At the GGA-PBEsol level, monoclinic Ge6SSe2Te3 (C2/m, No. 12) (pressure: 1 GPa) shows a volume per atom of 22.7 Å³/atom. At the GGA-PBEsol level, hexagonal ZnWN2 (P63/mmc, No. 194) shows a volume per atom of 9.7 Å³/atom. At the optB88-vdW level, orthorhombic Nb6AgPd3 (Amm2, No. 38) shows a volume per atom of 17.1 Å³/atom. According to mBEEF, tetragonal Zr2MnZn (P4/mmm, No. 123) has a volume per atom of 17.0 Å³/atom. At the rev-vdW-DF2 level, rhombohedral Bi3InS6 (R3m, No. 160) shows a volume per atom of 25.1 Å³/atom. At the HSE06 level, tetragonal Ti2WGe2 (P4/mbm, No. 127) shows a volume per atom of 15.3 Å³/atom. According to LDA, Cu2CaSiTe4 (I-42m) has a volume per atom of 28.0 Å³/atom. According to GGA-PBEsol, tetragonal Ga4NPAs2 (P-4m2, No. 115) has a volume per atom of 18.8 Å³/atom. According to SevenNet-0 (machine-learned potential), orthorhombic Ga2AsSb (Aem2, No. 39) has a volume per atom of 26.7 Å³/atom. According to PET-MAD-S 1.6 (machine-learned potential), Na6H4ClF (C2/m) has a volume per atom of 15.2 Å³/atom. At the MACE-MPA-0 (machine-learned potential) level, tetragonal Ru2CoNiAl4 (P4mm, No. 99) shows a volume per atom of 12.8 Å³/atom. According to rev-vdW-DF2, PtAgCuAl (Pmmm) has a volume per atom of 14.5 Å³/atom. According to r2SCANh, SC16 GaAs ((001)-plane biaxial strain: +0.8%) has a volume per atom of 21.2 Å³/atom. Measurements on unstrained GaAs (F-43m) find a volume of 22.59 Å³/atom (diffraction). According to r²SCAN, rhombohedral InGa3N4 (R3m, No. 160) has a volume per atom of 12.4 Å³/atom. According to HSE06, trigonal Pb6SSe4Te (P3m1, No. 156) ((0001)-plane biaxial strain: +1.2%) has a volume per atom of 30.0 Å³/atom. According to r²SCAN, orthorhombic Ag5Cu3 (Amm2, No. 38) (+1.6% axial strain in the [010] direction) has a volume per atom of 15.2 Å³/atom. At the LDA level, monoclinic CCl4 (C2/c, No. 15) (pressure: 8 GPa) shows a volume per atom of 16.6 Å³/atom. At the BEEF-vdW level, C2As2F12N2Te4 (P21/c) shows a volume per atom of 20.5 Å³/atom. According to LDA, monoclinic BaSr3Au4Pb4 (C2/m, No. 12) (remark: doubtful: it relaxed to a cell whose proportions differ from the given one's by over 8%) has a volume per atom of 26.8 Å³/atom. According to MACE-MPA-0 (machine-learned potential), Sc3C2Ge (P63/mmc) (-0.75% biaxial strain in the (11-20) plane) has a volume per atom of 15.3 Å³/atom. At the PET-OMAD-S (machine-learned potential) level, halite (NaCl) shows a volume per atom of 22.1 Å³/atom. Measurements on it find a volume of 22.43 Å³/atom (298 K, diffraction). According to GGA-PBEsol, ScPt2Ga7 (I4/mmm) has a volume per atom of 17.1 Å³/atom. According to SOGGA, monoclinic CuGe2As3 (Cc, No. 9) (pressure: 1.5 GPa) has a volume per atom of 21.2 Å³/atom. According to GGA-PBEsol, TaRh (Pmma) has a volume per atom of 15.4 Å³/atom.